Computed values

Formula, Symmetry, System, observed, Method, Calculated smallest direct gap [eV]
K2GaBO4, F-43m, -, -, LDA, 3.201
antifluorite potassium sulfide, -, -, -, HSE06, 3.784
SrZrO₂Te, "P4/mmm, no. 123", -, -, LDA (VWN), 1.805
Sn2InAl3O8, Cm, -, -, HSE06@PBE, 2.697
HfTi₂O₆, "P3̄m1, no. 164", -, -, PBEsol, 1.769
Y₃GeN₃O₂, "Fmm2, no. 42", -, -, r2SCAN, 2.911
willemite-II silicon nitride, -, -, "Si3N4 (Fd-3m): band gap = 4.85 eV (powder, soft X-ray emission and absorption)", r2SCAN, 4.831
In₂Hf₂O₇, "C2/m, no. 12", -, -, HSE06@PBE, 4.253
Sc2GaN3, P-3m1, -, -, GW (G0W0 from PBE), 3.088
Cd₃HgS₃Se, "Pm, no. 6", +3% uniaxial strain along [001], -, B3PW91, 1.514
PbZnO2, P4mm, on the lattice of SnZnO2, -, HSE03, 3.134
wurtzite gallium nitride, -, -2% uniaxial strain along [1-100], unstrained GaN (P63mc): band gap = 3.36 eV (bulk), PBE0@PBE, 3.826
Hf₂GeO₆, "Immm, no. 71", -, -, r2SCAN, 1.464
Ba2ZrTiO6, I4/mmm, -, -, PBEsol, 2.366
ordered Ge₁.₅Si₁.₅N₄, "P6̄, no. 174", -, -, HSE06@PBE, 4.792
cubic PbTiO3, Pm-3m, -, -, PBE, 1.649